| Crystal | Symmetry | Case | Method | Remark | Highest phonon wavenumber at q = 0 (without LO–TO splitting) [cm^-1] | lab value |
|---|---|---|---|---|---|---|
| Ti2BN | Cmcm | - | PET-OMat-S (machine-learned potential) | without LO-TO splitting | 820 | - |
| trigonal Cd$_{4}$STe$_{5}$Zn$_{2}$ | P3m1 | - | GGA-PBEsol | without LO-TO splitting | 274 | - |
| rhombohedral As$_{3}$Ga$_{5}$PSb | R3m | - | PET-OMat-S+D3(BJ) (machine-learned potential) | without LO-TO splitting | 352 | - |
| Mn2AlB2 MAB phase | Cmmm | +1% uniaxial strain along [100] | GGA-PBEsol | without LO-TO splitting | 912 | - |
| hexagonal CNb$_{2}$Zn | P6$_{3}$/mmc | ε$_{biax}$ = -1% in the (10-10) plane | GGA-PBEsol | without LO-TO splitting | 684 | - |
| tetragonal FeTa$_{5}$ | P4/mmm | - | EAM (force field) | without LO-TO splitting | 198 | - |
| tetragonal Ti$_{4}$Zn | I4/mmm | ε$_{biax}$ = -2.4% in the (100) plane | HSE | without LO-TO splitting | 291 | - |
| trigonal C$_{4}$SiTaV$_{2}$ | P3m1 | ε$_{biax}$ = +1% in the (10-10) plane | GGA-PBEsol | without LO-TO splitting | 723 | - |
| orthorhombic BaMg$_{3}$O$_{4}$ | Cmmm | - | rigid-ion Morse (force field) | without LO-TO splitting | 681 | - |
| Li9NSe3 | Pm-3m | - | GGA-PBEsol | without LO-TO splitting | 546 | - |
| rhombohedral CaHMgP | R-3m | under biaxial strain of +2% in the (11-20) plane, other dimensions fixed | MACE-MPA-0 (machine-learned potential) | without LO-TO splitting | 1068 | - |
| tetragonal P$_{2}$Si$_{2}$TaV | P4mm | lattice parameters set to TaVSi$_{2}$As$_{2}$ values | GGA-PBEsol | without LO-TO splitting | 453 | - |
| orthorhombic S$_{2}$Si | Ibam | -1% uniaxial strain parallel to [100] | r²SCAN+D3(BJ) | without LO-TO splitting | 626 | unstrained S2Si (bulk chain structure of edge-sharing tetrahedra, Ibam): highest zone-centre phonon 630 cm⁻¹ (Raman) |
| rhombohedral BrCsF$_{6}$ | R-3m | ε$_{biax}$ = +2.25% in the (11-20) plane | HISS+SOC | without LO-TO splitting | 620 | unstrained BrCsF6 (R-3): highest zone-centre phonon 562 cm⁻¹ (powder, Raman) |
| rutile MoO2 | P42/mnm | +1.2% shear strain between [110] and [001] | r²SCAN | without LO-TO splitting | 604 | MoO2 (monoclinic, P21/c): highest zone-centre phonon 740 cm⁻¹ (film, Raman spectroscopy) |
| monoclinic AlAsGaIn$_{2}$P$_{3}$ | Cm | - | r²SCAN | without LO-TO splitting | 398 | - |
| orthorhombic BaO$_{4}$SnSr | Cmcm | - | HSE | without LO-TO splitting | 763 | - |
| rhombohedral AlFe$_{4}$Ge$_{2}$V | R-3m | lattice parameters set to VFe$_{4}$AlSi$_{2}$ values | r²SCAN | without LO-TO splitting | 398 | - |
| rhombohedral CrF$_{6}$Pb | R-3 | - | SevenNet-0 (machine-learned potential) | doubtful: it relaxed to a cell whose proportions differ from the given one's by over 8%; without LO-TO splitting | 419 | - |
| monoclinic HRbSn | P2$_{1}$/m | - | HSE | without LO-TO splitting | 1533 | - |
| tetragonal AgPdSn$_{2}$ | P4/mmm | - | GGA-PBEsol | without LO-TO splitting | 127 | - |
| orthorhombic O$_{4}$S$_{3}$Y$_{4}$ | Amm2 | - | r²SCAN | without LO-TO splitting | 564 | - |
| RaMg2TeS2 | Immm | - | r²SCAN | without LO-TO splitting | 311 | - |
| orthorhombic Mo$_{2}$PdSi$_{3}$ | Amm2 | lattice parameters set to Mo$_{2}$GeSi$_{3}$ values | SevenNet-l3i5 (machine-learned potential) | without LO-TO splitting | 383 | - |
| rhombohedral AgCl$_{5}$Li$_{4}$ | R3m | lattice parameters set to Li$_{4}$AgBr$_{5}$ values | r²SCAN | without LO-TO splitting | 347 | - |
| orthorhombic GaInS$_{2}$ | Pmn2$_{1}$ | - | GGA-PBEsol | without LO-TO splitting | 353 | - |
| rhombohedral BeSe$_{3}$TeZn$_{3}$ | R3m | - | r²SCAN | without LO-TO splitting | 482 | - |
| tetragonal AuBr$_{2}$Cs$_{3}$ | I4/mmm | lattice parameters set to Cs$_{3}$AuI$_{2}$ values | r²SCAN | without LO-TO splitting | 65 | - |
| monoclinic Bi$_{2}$O$_{4}$Sr | C2/m | lattice parameters set to CaBi$_{2}$O$_{4}$ values | GGA-PBEsol | without LO-TO splitting | 490 | - |
| tetragonal Ca$_{2}$O$_{7}$SrZr$_{2}$ | I4/mmm | - | r²SCAN | without LO-TO splitting | 749 | - |
| kotulskite (PdTe) | P6$_{3}$/mmc | - | AM05 | without LO-TO splitting | 186 | - |
| tetragonal Mg$_{4}$O$_{7}$Zn$_{3}$ | I4/mmm | - | PET-OMat-S (machine-learned potential) | without LO-TO splitting | 617 | - |